First-principles data

When Co3Ni5B4 [Amm2] (at 4 GPa) is calculated with PBE, the net magnetic moment is 0.14 μB per atom.
We ran PBE+U on Cd2Ni2OF6 [Fd-3m] and found that its net magnetic moment is 0.00 μB per atom.
We ran PBEsol on Mg2LaNi9 [R-3m] (-1% biaxial strain in the (0001) plane) (remark: doubtful) and found that its net magnetic moment is 0.14 μB per atom.
We ran PBEsol on Cr3Nb2WN6 [Cmmm] (on the lattice of Ti3Nb2WN6) and found that its net magnetic moment is 0.57 μB per atom.
When Sr2MnCoO6 [Fm-3m] is calculated with PBE, the net magnetic moment is 0.58 μB per atom.
We ran PBE+U on CaNiSi2O6 [C2/c] (-1% uniaxial strain along [001]) and found that its net magnetic moment is 0.20 μB per atom.
When WVS4 [P-6m2] is calculated with PBE+D3(BJ), the net magnetic moment is 0.13 μB per atom.
When TiBrCl [Fddd] is calculated with PBE, the net magnetic moment is 0.67 μB per atom.
We ran PBE+D3(BJ) on VNbSe4 [P-6m2] and found that its net magnetic moment is 0.17 μB per atom.
We ran PBEsol on Fe13Pt3 [P4/mmm] and found that its net magnetic moment is 2.26 μB per atom.
We ran BLYP on MnTi2O4 [Fd-3m] (+0.5% uniaxial strain along [110]) and found that its net magnetic moment is 0.51 μB per atom.
We ran MS2 on monoclinic Cr3Se4 [C2/m] (+2% uniaxial strain along [010], other dimensions held) and found that its net magnetic moment is 1.43 μB per atom.
We ran PBE on LiNbO3-type manganese metastannate and found that its net magnetic moment is 0.00 μB per atom.
When FeCoPdNi [Pmmm] is calculated with vdW-DF-cx, the net magnetic moment is 1.38 μB per atom. Experiment gives FeCoPdNi (alloy, Fm-3m) a saturation moment per atom of 1.453 μB (50 K, isothermal magnetization).
We ran PBE+U on Rb2KMnF7 [P4/mbm] and found that its net magnetic moment is 0.27 μB per atom.
We ran PBEsol on Co2PdNi2 [R-3m] (+1% biaxial strain in the (0001) plane) and found that its net magnetic moment is 1.02 μB per atom.
We ran r2SCAN on double perovskite LiLa2RuO6 (remark: not the ground state) and found that its net magnetic moment is 0.30 μB per atom.
When Cu2MnSn [Cmcm] (-2.25% biaxial strain in the (100) plane) is calculated with SCAN, the net magnetic moment is 0.99 μB per atom. In the lab, unstrained Cu2MnSn (Fm-3m) shows a saturation moment per atom of 1.02 μB.
When Li4TaCo3O8 [R-3m] (-1.5% uniaxial strain along [0001]) is calculated with RPBE, the net magnetic moment is 0.62 μB per atom.
When iron dioxide [Fd-3m] is calculated with PBE, the net magnetic moment is 0.67 μB per atom.
When Sc2BiFeO6 [R3] is calculated with LDA, the net magnetic moment is 0.50 μB per atom.
We ran PBEsol on MgNd [P4/mmm] and found that its net magnetic moment is 0.00 μB per atom.
We ran B3LYP on K4MoCO6 [C2] and found that its net magnetic moment is 0.17 μB per atom.
When TiNbO4 [P21] is calculated with r2SCAN, the net magnetic moment is 0.17 μB per atom.
When Pb2ZrFeO6 [Fm-3m] is calculated with revPBE, the net magnetic moment is 0.20 μB per atom.
When Co [P4132] is calculated with PBEsol, the net magnetic moment is 1.60 μB per atom. When Co (P63/mmc) is measured, the saturation moment per atom is 1.715 μB (extrapolated to 0 K).
We ran PBEsol on ilmenite-type manganese metagermanate (+1% uniaxial strain along [0001]) and found that its net magnetic moment is 0.00 μB per atom.
When Mn2O3 [Ia-3] (+1.5% uniaxial strain along [001], other dimensions held) is calculated with PBE+U, the net magnetic moment is 1.60 μB per atom.
When a 2D form of CrBi2S2Te2 is calculated with PBE, the net magnetic moment is 0.57 μB per atom.
We ran PBE on Li4RuIrO6 [C2] (+2.4% biaxial strain in the (010) plane, other dimensions held) and found that its net magnetic moment is 0.25 μB per atom.
We ran PBE on FeCoPtNi [Pmmm] (+2% uniaxial strain along [010]) and found that its net magnetic moment is 1.39 μB per atom. When unstrained Fe0.25Co0.25Ni0.25Pt0.25 (alloy, Fm-3m) is measured, the saturation moment per atom is 1.464 μB (magnetization isotherm at 50 K).
We ran PBEsol on MnPtCu [P3m1] (remark: not the ground state) and found that its net magnetic moment is 1.23 μB per atom.